Calculated properties

ordered In0.25Ga0.75P (Pm) (pressurized to 3 GPa) was studied in HSE06, where its volume per atom equals 20.9 Å³ per atom.

HfPt2Ga (P6_3/mmc) (+1.5% equibiaxial strain in (11-20)) was studied in r2SCAN, where its volume per atom equals 17.3 Å³ per atom.

Within r2SCAN, HgSc4As4S (R3m) is found to have a volume per atom of 27.9 Å³ per atom.

ordered HgBr1.5I0.5 (Cm) (pressurized to 2 GPa) was studied in SevenNet-l3i5+D3(BJ) (machine-learned potential), where its volume per atom equals 29.0 Å³ per atom.

CuGaI4 (C2) was studied in Hartree-Fock, where its volume per atom equals 51.3 Å³ per atom. Experimentally, CuGaI4 (I-4) has a volume of 35.91 Å³/atom (diffraction).

Within r2SCAN+D3(BJ), AsPTe3 (P2/m) is found to have a volume per atom of 27.1 Å³ per atom.

NaAlHfPbO6 (R3) was studied in r2SCAN+rVV10, where its volume per atom equals 11.7 Å³ per atom.

Within r2SCAN, Ag2CdSiS4 (I-42m) is found to have a volume per atom of 22.3 Å³ per atom.

AgScS2 (P3m1) was studied in r2SCAN-L, where its volume per atom equals 20.9 Å³ per atom.

Within r2SCAN+D3(BJ)+SOC, BaSrMg4 (Imm2) is found to have a volume per atom of 33.8 Å³ per atom.

CaMnSi2O6 (R-3) (under uniaxial strain of -1% in the [11-20] direction) was studied in HSE06, where its volume per atom equals 12.8 Å³ per atom. Measurements on unstrained CaMnSi2O6 (C2/c) find a volume of 11.65 Å³/atom (diffraction).

Within PBEsol, LiRuF6 (P312) (+3% biaxial strain in the (11-20) plane) is found to have a volume per atom of 12.7 Å³ per atom.